Calculated properties

crystal	space group	system	method	remark	result	measured
α-iron sesquioxide	-	-	PBE0	-	spin magnetic moment μS on the iron atom 3.93 Bohr magnetons	ordered moment = 4.9 μB (α, for Fe)
Sr4V2O4(Se2O5)(SeO3)4	Fdd2	geometry: r2SCAN	B3LYP	-	calculated bandgap 4.5 eV	band gap = 2.66 eV (powder, UV-vis diffuse reflectance)
CsCl-type cesium bromide	-	-	HSEsol	without LO-TO splitting	highest Γ-point phonon frequency 70 1/cm	highest zone-centre phonon = 76.39 cm⁻¹ (measured phonon dispersion)
C16 Zr2Ni	I4/mcm	-	revPBE	-	isotropic shear modulus 18.2 GPa; Young's modulus (isotropic average) 51.8 GPa; ν_iso 0.425; elastic stiffness coefficient c11 152 GPa; elastic stiffness coefficient c12 120 GPa; elastic stiffness coefficient c13 84.2 GPa	C11 = 154.77 GPa (single crystal, 293 K), C12 = 128.2 GPa (single crystal, 293 K), C13 = 85.7 GPa (single crystal, 293 K); Zr2Ni (I4/mcm): Young's modulus = 76.82 GPa (polycrystal, film, nanoindentation)
UB4 (uranium tetraboride)	P4/mbm	-	RPBE	-	heat of formation -0.5 eV atom⁻¹	formation enthalpy = -245.6 kJ/mol (298 K)
Mg4Nb2O9	P-3c1	-	r2SCANh	-	ε∞ 3.66	-
tetragonal BiOI	P4/nmm	on the r2SCAN+rVV10 structure	CAM-B3LYP	-	calculated minimum direct band gap 5.19 eV	smallest direct gap = 1.94 eV (298 K, optical absorption)
NaBO2 (sodium metaborate)	R-3c	-	PBE0	-	calculated minimum direct band gap 6.67 eV	-
BaMn2As2	I4/mmm	-	r2SCAN0	-	cell length a 4.232 Å; unit-cell parameter c 13.658 Å	a = 4.169, c = 13.473 Å (tetragonal ThCr2Si2-type, single crystal, 293 K, single-crystal x-ray diffraction)
rock-salt LiCl	Fm-3m	-	LAK	-	heat of formation -2.1 eV atom⁻¹	formation enthalpy = -409 kJ/mol (298 K, thermochemical tables)
spinel ZFO	-	-	PET-OMat, Reuss's bound at 300 K, on a structure that the potential relaxed and DFT didn't	-	bulk elastic modulus 151 GPa	bulk modulus = 182.4 GPa (from ultrasonic elastic constants of Li et al.)
NdVO4	I41/amd	-	B3LYP	without LO-TO splitting	highest Γ-point phonon frequency 898 1/cm	highest zone-centre phonon = 871.1 cm⁻¹ (Raman)
antifluorite Li2S	Fm-3m	-	r2SCAN+D4	-	cell volume per atom 15 Å³ per atom	volume = 15.62 Å³/atom (diffraction)
Sr2YbNbO6	P2_1/c	-	r2SCANh	-	cell length a 5.776 Å; lattice parameter b 5.821 Å; unit-cell parameter c 9.993 Å; unit cell parameter beta 125.08 deg	a = 5.79, b = 5.817 Å (295 K, neutron powder diffraction, on the paper's own axes)
cubic perovskite potassium tantalum oxide	-	-	PBE0	-	bulk elastic modulus 213 GPa	bulk modulus = 235 GPa (cubic perovskite, adiabatic)
Be3Al2Si6O18 (beryllium aluminum silicate)	P6/mcc	-	r2SCAN	-	ε∞ 2.41	-
rhombohedral bismuth(III) telluride	R-3m	-	BEEF-vdW	without LO-TO splitting	highest Γ-point phonon frequency 135 1/cm	highest zone-centre phonon = 133 cm⁻¹ (rhombohedral, 300 K, Raman)
β-Bi2Mo2O9	-	-	HSE06+D3	D3 may have made this false	cell volume per atom 14 Å³ per atom	volume = 14.81 Å³/atom (diffraction)
K2Mo2O7 (potassium dimolybdate)	P-1	-	HSE06+D3	of the electrons alone, at long wavelengths	refractive index 1.74; birefringence δ 0.189	-
D019 Sc3In	-	-	PBE	-	heat of formation -0.3 eV atom⁻¹	-
tetragonal bismuthyl bromide	P4/nmm	-	revPBE	it relaxed far from the starting structure	heat of formation -1.0 eV atom⁻¹	formation enthalpy = -297 kJ/mol
ZrI3 (zirconium triiodide)	Pmmn	-	PBE0	-	heat of formation -1.2 eV atom⁻¹	ZrI3 (phase not stated): formation enthalpy = -397.48 kJ/mol, or -1.0299 eV/atom (298 K)
C15 ZrZn2	Fd-3m	-	MS2	-	heat of formation -0.4 eV atom⁻¹	formation enthalpy = -148 kJ/mol, or -0.512 eV/atom (298 K)
zinc-blende ZnS	F-43m	on the r2SCAN structure	HSE06	on the structure from r²SCAN	ε∞ 5.14	electronic permittivity = 5.14 (zincblende)